| compound | symmetry | case | theory | result | experimental value |
|---|---|---|---|---|---|
| orthorhombic NbRuIrCo intermetallic | Pmmm, No. 47 | - | vdW-DF-C09 | electronic density of states near the Fermi level (within about 0.2 eV) 0.844 states/eV per atom; mean carrier speed at the Fermi energy 4.119 10⁵ m/s | - |
| orthorhombic Zr₂Fe₂Al intermetallic | Immm, No. 71 | -3% uniaxial strain along [100] | HSE06 | electronic density of states near the Fermi level (within about 0.2 eV) 0.446 states/eV per atom; total energy per atom referenced to zero strain 7.304 meV per atom; σ (uniaxial, tension positive) -4.802 GPa | - |
| tetragonal LaNi₂P₂ (lanthanum nickel phosphide) | I4/mmm, No. 139 | at 6 GPa | r²SCAN | electronic density of states near the Fermi level (within about 0.2 eV) 0.351 states/eV per atom | - |
| Hf2NbCN | R3m | - | PBEsol | electronic density of states near the Fermi level (within about 0.2 eV) 0.296 states/eV per atom; Voigt–Reuss–Hill shear modulus 129.9 GPa; polycrystalline Young's modulus (Hill) 326.6 GPa; elastic stiffness constant C11 411.6 GPa; elastic stiffness constant C12 111.2 GPa; elastic stiffness constant C13 137.6 GPa | - |
| tetragonal Co₂IrSi₃ (cobalt iridium silicide) | P4/mmm, No. 123 | on the lattice of Ru2IrSi3 | PBEsol+SOC | electronic density of states near the Fermi level (within about 0.2 eV) 0.963 states/eV per atom; maximum local spin moment 0.503 μ_B; largest single-atom μ_orb (magnitude) 0.019 μ_B | - |
| orthorhombic TaWRe₂P₄ (tantalum tungsten rhenium phosphide) | Fmm2, No. 42 | - | r2SCAN+SOC | electronic density of states near the Fermi level (within about 0.2 eV) 0.442 states/eV per atom | - |
| MgPt5 | Cmmm | - | LDA | electronic density of states near the Fermi level (within about 0.2 eV) 0.820 states/eV per atom | - |
| L10 CoPt | - | +1% uniaxial strain along [001] | TM | electronic density of states near the Fermi level (within about 0.2 eV) 0.847 states/eV per atom; mean carrier speed at the Fermi energy 4.425 10⁵ m/s; spin polarisation near the Fermi level -55.42 %; maximum local spin moment 1.955 μ_B; total energy per atom referenced to zero strain 0.876 meV per atom; σ (uniaxial, tension positive) 2.242 GPa | CoPt (P4/mmm): ordered moment = 1.7 μB (for Co, on a powder) |